Zn4HgSeTe4 [#8] | GGA-PBEsol | bulk modulus B 50 GPa
InZrTe [#139], (100) facet, film thickness 6.0 Å | GAM (remark: doubtful: it includes the strain energy of another functional's geometry) | surface energy per unit area 0.80 J m-2
V2Ni3O8 [#64], Pt replacing vanadium (Pt_V), 1 of 4 replaced | HSE | computed max. energy gap near EF 1.558 eV | computed electronic gap between occupied and empty levels 1.558 eV | net μ_spin per cell 11 μ_B | largest atomic spin magnetic moment 1.679 μ_B [measured: undoped V2Ni3O8 (Kagome staircase, Cmce): band gap = 2.29 eV (single crystal, 300 K, optical absorption)]
Rb6AsBi [#187] | optB88-vdW | computed E_gap 0.00 eV
MgLa2SiO6 [I4/m] | optPBE-vdW | directional harmonic mean hole mass ⟨1/mh*⟩⁻¹ 1.510 m_0
Mo2S2SeTe [Pm], sheet, 2 layers | TASK (remark: doubtful) | IP 4.30 eV
AlCo2Si2 [#164], As replacing Co (As_Co), dopant: As, 16.7% | optB88-vdW | DOS within ~0.4 eV of EF 0.349 states/eV per atom
Pt2CuIn [I4/mmm] | r2SCAN+SOC | DOS within ~0.2 eV of EF 0.277 states/eV per atom | mean Fermi velocity ⟨vF⟩ 9.359 10⁵ m/s
TiW2Si2C5 [#156], neutral vacant Si site (Va_Si) (site 1 of 2), 40-atom host supercell | HSE | DOS within ~0.4 eV of EF 0.288 states/eV per atom
LaCaAsSe [#160] | LDA | directional harmonic mean hole mass ⟨1/mh*⟩⁻¹ 0.569 m_0
ZrSnPtSe5S [Cm] | MS1 (remark: doubtful: it includes the strain energy of another functional's geometry) | energy relative to the composition-weighted average of ZrSnPtS6 and ZrSnPtSe6 in their Cm forms 7.502 meV/atom
AlB2As3 [#119], Ge replacing Al (Ge_Al), 1 of 9 replaced | r²SCAN | substitution energy 1.87 eV
FeCd4OSe4 [#82], (100) facet, film thickness 18.1 Å | r2SCAN+rVV10 | computed E_gap 0.00 eV
RhLaPF [#129], neutral vacant F site (Va_F), 32-atom host supercell | r²SCAN | DOS within ~0.4 eV of EF 0.503 states/eV per atom
AlGa2N3 [#9], P replacing N (P_N) (site 2 of 3), 1 of 24 replaced | HSE | a 9.558 Å | b-axis lattice constant 5.514 Å | lattice constant c 6.066 Å | average distance from the dopant site to its 4 nearest neighbors 2.207 Å | per-atom volume change ΔV/V0 2.815 %
Pt2NiZn [I4/mmm] | GGA-PBEsol | DOS within ~0.2 eV of EF 1.036 states/eV per atom | mean Fermi velocity ⟨vF⟩ 2.646 10⁵ m/s | spin polarization near the Fermi level -58.65 % | shear modulus (VRH average) 80.18 GPa | E_Hill 215.0 GPa | C11 310.3 GPa
Sn4Ge6S2Te5Se3 [#6] | r²SCAN (remark: doubtful: so small a gap may close between the k-points) | optical absorption threshold at 10 per micron 0.859 eV | power reflection coefficient at 589 nm 67.19 % | RI at 589 nm 4.590 | absorption index k at 589 nm 4.972 | RI at 193 nm 1.241 | absorption index k at 193 nm 1.897
YZnSbO [P4/nmm], (100) surface, 4.0 Å film | GGA-PBEsol | IP 3.48 eV
BeCdSn2As4 [I-42m] | HSE | computed max. energy gap near EF 0.638 eV | computed electronic gap between occupied and empty levels 0.638 eV
Au2IrSc [#123], neutral vacant Au site (Va_Au), 32-atom cell, chemical potentials of the pure elements | PET-MAD-S 1.6 (machine-learned potential) | ΔEf 1.49 eV
GaAuTe2 [#1], neutral vacant Au site (Va_Au) (site 1 of 2), 32-atom cell, chemical potentials of the pure elements | MACE-MPA-0 (machine-learned potential) (remark: doubtful: it includes the strain energy of another functional's geometry) | ΔEf 0.21 eV
A15 Nb3Pt [Pm-3n], Hf substituting for Nb, 1 in 24 | r2SCAN+SOC (remark: doubtful: it includes the strain energy of another functional's geometry) | substitution energy -0.40 eV
Zr2MnIn2S6 [#12], (010) facet, film thickness 10.9 Å | AM05 (remark: not the ground state; doubtful: it includes the strain energy of another functional's geometry) | surface energy per unit area 0.77 J m-2
Y2Sc2O [P4/mmm] | r²SCAN | a 5.095 Å | lattice constant c 4.220 Å